| crystal | symmetry | system | theory | remark | result | measured |
|---|---|---|---|---|---|---|
| triclinic Cu3As2O8 | P-1 | -2.25% uniaxial strain parallel to [100] | DFT-r2SCAN | not the ground state | largest spin moment on one atom 0.723 μB; energy relative to the unstrained cell 1.648 meV/atom; uniaxial stress, positive in tension -1.904 GPa | - |
| C4H12Cl2CoN20 | P4nc | - | BLYP+U | - | largest spin moment on one atom 2.687 μB | - |
| tetragonal CoPt2Pd | P4/mmm | AFM ↑↓↑↓ | DFT (LDA) | - | largest spin moment on one atom 1.499 μB | - |
| trigonal rhenium(VI) fluoride | P-31m | - | EV93 | - | largest spin moment on one atom 0.864 μB | - |
| NaAu3MnTe4 | P-43m | - | r2SCAN+SOC | - | largest spin moment on one atom 4.028 μB; largest orbital moment on one atom, in size 0.026 μB | - |
| KNp2Te6 | Immm | +2% biaxial strain in the (001) plane | r2SCAN+SOC | doubtful: the k-mesh, or the interpolation on it, may be too coarse | largest spin moment on one atom 3.323 μB | - |
| UNCl | P4/nmm | - | DFT-HSE06 | - | largest spin moment on one atom 1.576 μB | - |
| wolframite nickel tungsten oxide | - | AFM ↑↓↑↓ | DFT-HSE06 | - | largest spin moment on one atom 1.696 μB; energy relative to the parallel start -1.717 meV per Ni atom | NiWO4 (P2/c): ordered moment 2.25 μB (for Ni, by neutron diffraction, on a single crystal) |
| W3VS7Te | P3m1 | spins alternating (10-10) planes | HSE06+D3(BJ) | - | largest spin moment on one atom 0.695 μB | - |
| trigonal Cs2NaMnH6 | P-3m1 | - | B1WC | - | largest spin moment on one atom 2.108 μB | - |
| orthorhombic CsAuMnTe2 | Cmme | parallel magnetic moments | DFT-r2SCAN | - | largest spin moment on one atom 4.399 μB | - |
| cubic NaAc2FeS6 | Fm-3m | - | HISS | - | largest spin moment on one atom 3.275 μB | - |